DFT results

| crystal | symmetry | case | theory | result | lab value |
|---|---|---|---|---|---|
| MgPo | F4̄3m | - | DFT (LDA) | elastic stiffness constant C44 13.48 GPa; Hill-averaged Poisson ratio 0.374; v_L (polycrystal) 2.892 km/s; aggregate shear-wave velocity V_S 1.299 km/s; Debye temperature from elastic constants 132.2 K | - |
| Hf₄FeCuP₂ | Pm | +3% uniaxial strain along [001], other dimensions held | AM05 | mean density of states in a window of roughly ±0.2 eV centred on E_F 0.633 states/eV per atom | - |
| SrScF₅ | Immm | - | DFT-HSE06 | calculated min. direct gap 8.962 eV | - |
| GdNbO₄ | I4₁/a | - | DFT-r2SCAN | calculated E_gap 4.31 eV | GdNbO4 (monoclinic fergusonite, C2/c): band gap 4.93 eV (powder, UV-vis diffuse reflectance) |
| Ga4Al2As3Bi3 | P3m1 | - | r2SCAN+D3(BJ) | volume per atom 26.8 Å³ per atom | - |
| CaTiMnP2 | I-4m2 | - | MS-PBEl | mean density of states in a window of roughly ±0.2 eV centred on E_F 0.525 states/eV per atom; spin polarization around the Fermi energy 2.77 %; maximum local spin moment 2.819 μ_B | - |
| Bi₁₂ZrO₂₀ | I23 | - | MACE-MPA-0 (machine-learned potential) | softest optical mode frequency at q = 0 (negative if unstable) 10.13 cm^-1 | - |
| ZrSPo | Pnma | +1% uniaxial strain along [100] | PET-MAD-S 1.6+D3(BJ) (machine-learned potential) | volume per atom 28.2 Å³ per atom | - |
| V2Pt6B | Fm-3m | - | DFT (LDA) | total magnetic moment per atom 0.55 μB per atom | - |
| PdNiPtSi2 | Pmc21 | +2.4% biaxial strain in the (100) plane, other dimensions held | rMS-RPBEl | mean density of states in a window of roughly ±0.2 eV centred on E_F 0.172 states/eV per atom | - |
| Hf₂ZnAl | Pmmm | - | HSE12 | K_0 112 GPa | - |
| Y₃Pt₂AuIn₃ | P6̄2m | - | PBEsol+U | mean density of states in a window of roughly ±0.2 eV centred on E_F 0.535 states/eV per atom | - |